Within r2SCAN+D3(BJ), Cu2VTe3Se (space group Cm) is found to have a mean bond length between the Te site and its 3 nearest neighbours of 2.539 Å.
CdO (space group Fm-3m, no. 225) (+2% biaxial strain in the (110) plane, other dimensions held) was studied in r2SCAN, where its computed band-gap energy equals 0.00 eV. In experiments on unstrained CdO (rocksalt, Fm-3m), the band gap is 0.84 eV (300 K, indirect).
SrRuFeO<sub>6</sub> (space group P-31c, no. 163) was studied in PBEsol+SOC (remark: doubtful: the cells may be in different spin or electronic states, so their differences needn't come from the stated change), where its net magnetic moment μ equals 0.00 μ_B/atom.
Within PBEsol, Cd<sub>7</sub>Sn<sub>2</sub> (space group P-31m, no. 162) is found to have an electronic DOS in a window of about ±0.2 eV centered on the Fermi energy of 0.324 states/eV per atom.
Co<sub>10</sub>NiPtAl<sub>4</sub> (space group Imm2, no. 44) (-4.5% uniaxial strain along [100], other dimensions held) was studied in PBEsol, where its electronic DOS in a window of about ±0.4 eV centered on the Fermi energy equals 1.188 states/eV per atom, its DOS spin polarization near E<sub>F</sub> equals -55.81 %, its largest local magnetic moment (spin contribution) equals 1.323 Bohr magnetons and its uniaxial normal stress (compression negative) equals -17.90 GPa.
CuAu-type NiPt (+2.4% biaxial strain in the (100) plane) was studied in r2SCAN-L, where its computed band-gap energy equals 0.00 eV. Measurements on unstrained Pt0.5Ni0.5 (alloy, disordered fcc, Fm-3m) find a band gap of 0 eV (a metal, no gap).
ordered ZnTe<sub>0.75</sub>S<sub>0.25</sub> (space group Amm2, no. 38) was studied in PBEsol, where its atomic volume equals 26.9 A^3/atom.
Within r2SCAN+rVV10, La<sub>12</sub>NiAuIn<sub>4</sub> (space group P-62m, no. 189) is found to have a formation energy of -0.44 eV/atom.
Within r2SCAN, SrRu<sub>2</sub>Ga<sub>5</sub> (space group Immm, no. 71) is found to have an atomic volume of 18.6 A^3/atom.
Ce<sub>2</sub>HfO<sub>6</sub> (space group P-3m1, no. 164) (-3% uniaxial strain along [0001]) was studied in r2SCAN, where its atomic volume equals 12.3 A^3/atom.
BiVO<sub>4</sub> (space group Cmcm, no. 63) was studied in DD-r2SCANH, where its computed band-gap energy equals 3.71 eV.
ordered AlAs<sub>0.4</sub>Sb<sub>0.6</sub> (space group R3m, no. 160) was studied in r2SCAN+D3(BJ), where its hole conductivity effective mass (directional harmonic mean) equals 0.234 m0.
C<sub>4</sub>H<sub>12</sub>Cl<sub>2</sub>CoN<sub>20</sub> (space group P4nc, no. 104) (at 16 GPa) was studied in r2SCAN+rVV10, where its atomic volume equals 7.5 A^3/atom. Experimentally, C4H12Cl2CoN20 (P4nc) at ambient pressure has a volume of 10.23 Å³/atom (153 K, diffraction).
Within RPA@r2SCAN, Al2TaN3O (space group Immm) is found to have a formation energy of -0.55 eV/atom.
Within PET-OMat-S (machine-learned potential), In<sub>3</sub>Al<sub>3</sub>P<sub>4</sub>As<sub>2</sub> (space group P3m1, no. 156) (+3% biaxial strain in the (0001) plane) is found to have an atomic volume of 25.6 A^3/atom.
Within HSE06+D3, HfSn<sub>3</sub>S<sub>6</sub>Se<sub>2</sub> (space group P3m1, no. 156) is found to have a computed E<sub>g</sub> (direct) of 1.720 eV.
Gd<sub>6</sub>UO<sub>12</sub> (space group R-3, no. 148) was studied in PBEsol+U+D3(BJ)-ATM, where its net magnetic moment μ equals 2.21 μ_B/atom.
Within r2SCAN, La<sub>2</sub>AlSi (space group Amm2, no. 38) (-1.5% biaxial strain in the (010) plane) is found to have a computed band-gap energy of 0.00 eV.
Heusler MnCo<sub>2</sub>Si (-0.8% biaxial strain in the (001) plane) was studied in PBEsol, where its net magnetic moment μ equals 1.25 μ_B/atom. When unstrained MnCo2Si (Fm-3m) is measured, the saturation moment per atom is 1.27 μB (ground state).
Within PBEsol, Ba<sub>2</sub>WTiO<sub>6</sub> (space group Fm-3m, no. 225) (on the lattice of Sr2WTiO6) is found to have an electronic DOS in a window of about ±0.2 eV centered on the Fermi energy of 0.266 states/eV per atom.
Within LDA, CoPd<sub>5</sub>Si<sub>3</sub> (space group I-4m2, no. 119) is found to have a formation energy of -0.62 eV/atom.
C<sub>2</sub>H<sub>8</sub>ClN<sub>5</sub>O (space group P-1, no. 2) (-4.5% uniaxial strain along [001]) was studied in LDA (remark: doubtful), where its hole conductivity effective mass (directional harmonic mean) equals 5.211 m0.
Within MACE-MPA-0 (machine-learned potential), CuAg (space group Pmma, no. 51) (remark: without LO-TO splitting) is found to have a highest-frequency Γ mode without LO–TO splitting of 181 cm^-1.
Within r2SCAN, Pt<sub>5</sub>Ag<sub>3</sub> (space group Amm2, no. 38) (+1% biaxial strain in the (001) plane) is found to have an electronic DOS in a window of about ±0.2 eV centered on the Fermi energy of 0.770 states/eV per atom, a strain energy per atom of 2.990 meV per atom and an average in-plane stress (σ<sub>xx</sub> + σ<sub>yy</sub>)/2 (tensile > 0) of 2.978 GPa.